| compound | space group | case | expt. | theory | remark | result |
|---|---|---|---|---|---|---|
| ZrMn2 | Fd-3m | - | - | PBEsol+SOC | - | density of states within about 0.2 eV of the Fermi level 1.144 states/eV per atom; largest spin moment on one atom 0.961 μB; largest orbital moment on one atom, in size 0.009 μB |
| Ta3Co2Cu3 | P-62m | - | - | DFT-PBEsol | - | density of states within about 0.2 eV of the Fermi level 0.626 states/eV per atom |
| ZrVSi2O7 | C2 | spins ferromagnetic | - | DFT (LDA) | - | theoretical band gap 0.5 eV |
| gray tin (Sn) | - | - | - | HSE12s | - | density of states within about 0.2 eV of the Fermi level 0.010 states/eV per atom |
| Sc2S2Te | Immm | - | - | GLLB-SC | - | mean electron mass 0.68 m_e |
| Na2InGaSe4 | Amm2 | - | - | DFT-PBEsol | doubtful | hole mass (harmonic mean over directions) 1.244 m_e |
| SnAt2 | R-3m | - | - | rVV10 | - | energy of formation -0.6 eV/atom |
| MnB4 | Pnnm | +2.25% uniaxial strain along [100] | - | vdW-DF2 | - | net moment 0.1 μB/atom |
| Hf2FeCo6 | C2/m | +3% biaxial strain in the (010) plane | - | DFT (r2SCAN) | - | density of states within about 0.2 eV of the Fermi level 0.904 states/eV per atom; spin polarisation near the Fermi level -50.22 %; largest spin moment on one atom 2.561 μB |
| MnFeHfGa2 | I-4m2 | - | - | DFT-PBEsol | - | density 9.676 g/cm³; mean distance to the nearest neighbour 2.484 Å; lattice constant a 3.664 Å; lattice constant c 10.96 Å; mean distance from the Ga site to its 5 nearest neighbours 2.396 Å |
| Ca3SbBrCl2 | P4/mmm | - | - | hybrid DFT (HSE06) | - | energy of formation -2.0 eV/atom |
| LiSr2AuO4 | P4/mmm | -2% biaxial strain in the (001) plane | - | SevenNet-0 (machine-learned potential) | - | energy relative to the unstrained cell 9.534 meV/atom; mean in-plane stress, positive in tension -5.524 GPa |
| NbCr3C2N2 | C2/m | - | - | rMS-RPBEl | doubtful: it includes the strain energy of another functional's geometry | energy of formation -0.2 eV/atom |
| SrPtGe2 | R-3m | - | - | HSEsol | - | density of states within about 0.2 eV of the Fermi level 0.246 states/eV per atom; mean Fermi velocity 8.840 10⁵ m/s |
| IrAu7 | Fm-3m | - | - | vdW-DF2 | - | bulk modulus 106 GPa |
| BaCu2P2 | I4/mmm | - | - | DFT (LDA) | - | density of states within about 0.2 eV of the Fermi level 0.490 states/eV per atom |
| La3Mn2O7 | I4/mmm | - | - | DFT (r2SCAN) | - | density of states within about 0.4 eV of the Fermi level 0.156 states/eV per atom; spin polarisation near the Fermi level 48.15 % |
| C4Cl3CoO4Pb | R3 | - | - | r²SCAN+D3(BJ) | - | energy of formation -0.8 eV/atom |
| RbClF6 | R-3m | - | - | DFT-PBEsol | doubtful | hole mass (harmonic mean over directions) 5.183 m_e |
| BeCd5O6 | P3m1 | - | - | DFT-PBEsol | - | volume 15 Å³/atom |
| C20H16Br2 | P-1 | - | volume 10.60 Å³/atom (133 K, diffraction) | r²SCAN+D3(BJ) | - | volume 10 Å³/atom |
| Ta2Nb4As3Bi3 | Cm | -1.5% biaxial strain in the (100) plane | - | DFT-PBEsol | - | density of states within about 0.4 eV of the Fermi level 0.409 states/eV per atom; energy relative to the unstrained cell 7.030 meV/atom; mean in-plane stress, positive in tension -3.735 GPa |
| 3R-AgAlO2 | - | -1.6% uniaxial strain along [1-100] | - | DFT (r2SCAN) | - | theoretical smallest direct gap 3.305 eV |
| Ir3RuO8 | Immm | - | - | r²SCAN+rVV10 | - | energy of formation -1.1 eV/atom |